DFT results

Task: estimate the GGA-PBEsol result for Li<sub>3</sub>AsO<sub>4</sub> [#218] (+1.5% equibiaxial strain in (001)).
Answer: hole mass (harmonic mean over directions) 1.784 m_e, median energy of the optical transitions 9.535 eV, energy relative to the unstrained cell 1.607 meV/atom and mean in-plane stress, positive in tension 2.064 GPa

Task: estimate the GGA-PBEsol result for RhPd [I41/amd] (+2% uniaxial strain along [001]).
Answer: density of states within about 0.2 eV of the Fermi level 1.736 states/eV per atom, mean Fermi velocity 3.060 10⁵ m/s, energy relative to the unstrained cell 3.805 meV/atom and uniaxial stress, positive in tension 4.369 GPa

Task: estimate the revM11 result for Pb<sub>2</sub>ZrCaO<sub>6</sub> [#216].
Answer: theoretical band gap 9.62 eV

Q: What does r²SCAN give for BAlN<sub>2</sub> [#29] (+3% biaxial (001) strain at constant perpendicular cell length)?
A: The mean electron mass is 0.66 m_e.

Task: estimate the HSE result for Hf8Cr [I4/mmm].
Answer: theoretical band gap 0.00 eV

Task: estimate the Stillinger-Weber (force field) result for Zn<sub>3</sub>SeTe<sub>2</sub> [#119] (remark: without LO-TO splitting).
Answer: top optical phonon 308 cm-1

Task: estimate the r²SCAN result for AlGa<sub>2</sub>YN<sub>4</sub> [#82].
Answer: bulk modulus 170 GPa

Q: What does Stillinger-Weber (force field) give for Zn5SeTe4 [I-4m2]?
A: The bulk modulus is 59 GPa.

Task: estimate the LDA result for ZrTeSe<sub>4</sub> [#12].
Answer: hole mass (harmonic mean over directions) 0.155 m_e

Task: estimate the PET-MAD-S 1.6 (machine-learned potential) result for HgS [#156].
Answer: volume 26.1 Å³/atom
Experimentally, HgS (F-43m) has a volume of 25.05 Å³/atom (diffraction).

Task: estimate the r²SCAN result for Ru<sub>2</sub>La<sub>3</sub>Ge<sub>3</sub> [#12] (-2% equibiaxial strain in (010)).
Answer: density of states within about 0.2 eV of the Fermi level 0.490 states/eV per atom, energy relative to the unstrained cell 8.265 meV/atom and mean in-plane stress, positive in tension -2.896 GPa

Task: estimate the PBEsol+D3(BJ) result for ZnAgAsO<sub>4</sub> [#82] (remark: doubtful).
Answer: hole mass (harmonic mean over directions) 2.202 m_e